{"formula": "defect chalcopyrite manganese thiogallate", "case": "+1.5% biaxial strain parallel to (001)", "xc": "HSE06 hybrid DFT", "lattice constant a [Å]": 5.594, "c-axis length [Å]": 10.10, "density [g/cm^3]": 3.389, "mean distance to the closest neighbouring atom [Å]": 2.311, "minimum first-shell coordination distance d_min of Ga [Å]": 2.284, "largest Ga–ligand distance in the first coordination shell [Å]": 2.295, "expt.": "unstrained MnGa2S4 (I-4): a = 5.46 Å (single crystal, X-ray diffraction); unstrained MnGa2S4 (α, C2/c): density 3.6 g/cm³ (X-ray density)"}
{"formula": "Li2ZnSiSe2S2", "sg": "C2", "xc": "DFT (PBEsol)", "remark": "doubtful", "lattice constant a [Å]": 8.028, "mean distance between the lithium site and the 4 closest atoms [Å]": 2.482}
{"formula": "nickel gallium sulfide", "sg": "C2/m", "xc": "rVV10", "lattice constant a [Å]": 6.361, "lattice constant b [Å]": 3.671, "c-axis length [Å]": 12.06, "density [g/cm^3]": 3.848, "mean distance to the closest neighbouring atom [Å]": 2.304, "lattice angle β of the conventional cell [°]": 90.04}
{"formula": "TlCu3S2", "sg": "C2/m", "xc": "HSE06 hybrid DFT", "lattice constant a [Å]": 14.66, "lattice constant b [Å]": 3.886, "c-axis length [Å]": 8.420, "density [g/cm^3]": 6.851, "mean distance to the closest neighbouring atom [Å]": 2.443, "lattice angle β of the conventional cell [°]": 111.9, "expt.": "a = 14.63, b = 3.863, c = 8.298 Å (experimental cell quoted from ICSD 23290, on the paper's own axes)"}